Computed values

compound  symmetry  system  measured  method  result
monoclinic Ba6SSe3Te2  #12  -  -  PET-OMat-S+D3(BJ) (machine-learned potential)  volume 37.7 Å³ per atom
B-O5Ta2  #15  -  O5Ta2 (Amm2): band gap 4.0 eV (powder, diffuse reflectance)  evGW@r2SCAN  computed smallest direct gap 5.522 eV
Al8PAs3Sb4  C2  +0.75% uniaxial strain along [010]  -  optB88-vdW  directional harmonic mean hole mass ⟨1/m_h*⟩⁻¹ 0.308 m_e
hexagonal IrNi5  #189  biaxial ε_∥ = -1.5%, (0001) plane  -  GGA-PBEsol  volume 10.9 Å³ per atom
monoclinic C6MoSi2Ta2W  #8  +2.4% biaxial (001) strain at constant perpendicular cell length  -  GGA-PBEsol  density of states within about 0.4 eV of the Fermi energy 0.428 states/eV per atom; strain energy 22.06 meV atom⁻¹; average in-plane normal stress (+ tensile, − compressive) 11.47 GPa
trigonal PtS6Se2Sn3  #156  -  -  vdW-DF-C09  directional harmonic mean hole mass ⟨1/m_h*⟩⁻¹ 1.541 m_e
monoclinic ordered Sr0.5Ca0.5O2  #12  -  -  GGA-PBEsol  elastic-constant Debye temperature T_D 412.2 K; directional harmonic mean hole mass ⟨1/m_h*⟩⁻¹ 1.275 m_e
monoclinic CdLi2Se3SiTe  #8  -  -  r2SCAN meta-GGA  enthalpy of formation -0.88 eV/atom
tetragonal AgLi8  #139  -  -  MGGAC  density of states within about 0.2 eV of the Fermi energy 0.409 states/eV per atom
monoclinic InNa4S8ScY2  #12  keeping the Na4Y2ScInSe8 lattice  -  HSE06 hybrid DFT  computed bandgap energy 2.02 eV
cubic Mn4N  #221  biaxial ε_∥ = +1.5%, (110) plane  Mn4N (Pm-3m): magnetic anisotropy constant 0.11 MJ/m³ (uniaxial, perpendicular easy axis, 10 nm epitaxial film on SrTiO3); unstrained Mn4N (Pm-3m): ordered moment 3.8 μB (for Mn, 1a site)  DFT-LDA  density of states within about 0.2 eV of the Fermi energy 0.951 states/eV per atom; spin polarisation near the Fermi level 55.98 %; maximum local spin moment 2.717 Bohr magnetons; MAE per atom (> 0 for easy axis) -0.003 meV atom⁻¹; magnetocrystalline anisotropy constant K (K > 0 for an easy axis) -0.047 MJ/m³; orbital part of the moment on the most strongly magnetic element 0.019 Bohr magnetons
tetragonal Ba2O6RuSr  #87  -  -  r2SCAN meta-GGA  computed bandgap energy 0.00 eV